DFT results

| compound | space group | system | method | remark | result | lab value |
|---|---|---|---|---|---|---|
| rhombohedral C$_2$TaTi | #166 | - | GGA-PBEsol | - | ΔH$_f$ -0.85 eV per atom | - |
| tetragonal Ba$_2$NbO$_6$Y | #123 | ordering with P4/mmm symmetry, 67% of pairs unlike | WC | doubtful: it includes the strain energy of another functional's geometry | energy difference ΔE with respect to the Fm-3m ordered configuration 43.01 meV atom⁻¹ | - |
| orthorhombic MoS$_4$Zr | #65 | - | PET-OMAD-S (machine-learned potential) | - | V/N 20.2 A^3/atom | - |
| face-centered cubic Ru | - | - | SevenNet-l3i5 (machine-learned potential) | - | V/N 14.0 A^3/atom | Ru (P63/mmc): volume = 13.57 Å³/atom (diffraction) |
| CuAu-ordered AsGa$_2$Sb | #115 | uniaxial strain ∥ [001]: -0.5% | PW91 | - | V/N 27.2 A^3/atom | - |
| L12 AgCu$_3$ | - | - | GGA-PBEsol | - | calculated band gap E$_g$ 0.00 eV | - |
| CdMnO2 | R-3m | -2.4% biaxial strain in the (0001) plane | GGA-PBE | - | V/N 12.1 A^3/atom | - |
| Mg3ZnSe4 | P-43m | on the lattice of ZnCd3Se4 | r²SCAN | - | hole effective mass (harmonic mean over directions) 0.489 m_e; Hill-averaged shear modulus G$_H$ 20.35 GPa; aggregate Young's modulus Y (VRH) 52.07 GPa; second-order elastic constant C$_{11}$ 56.51 GPa; second-order elastic constant C$_{12}$ 30.73 GPa | - |